Calculated properties

Measurements on unstrained MgS (Fm-3m) find a volume of 17.61 Å³/atom (diffraction). When B1 magnesium sulfide (ε_biax = -1% in the (001) plane) is calculated with PET-OMat-S (machine-learned potential), the volume is 18 Å³/atom.